rock salt sodium fluoride (No. 225); rev-vdW-DF2; shear modulus (Hill average) 32.27 GPa; Young's modulus (Hill average) 77.19 GPa; elastic constant C11 102.5 GPa; elastic constant C12 12.24 GPa; elastic constant C44 25.72 GPa; Poisson's ratio (Hill average) 0.196; vs observed: shear modulus 30.7 GPa, Young's modulus 76 GPa, C11 97 GPa, C12 22.9 GPa (4.2 K), C44 28.22 GPa (NaCl type, single crystal, 300 K, adiabatic), Poisson's ratio 0.236 (isotropic average of measured elastic constants)
Sb4S3Te3 (Cm), sheet, 1 layer; PBE+D3(BJ); cleavage energy 0.40 J/m2
γ-molybdenum monocarbide; DFT (PBEsol); lattice constant a 2.889 Å; lattice constant c 2.805 Å; density 8.843 g/cm³; mean distance to the nearest neighbour 2.179 Å; shortest distance between two atoms 2.179 Å; vs observed: a = 2.9, c = 2.81 Å (simple hexagonal), density 8.7 g/cm³ (γ, hexagonal)
stannite copper cadmium tin selenide, neutral vacancy on the Sn sublattice, 32-atom cell; B3LYP (remark: doubtful); net spin moment of the cell 0.250 μB; largest spin moment on one atom 0.022 μB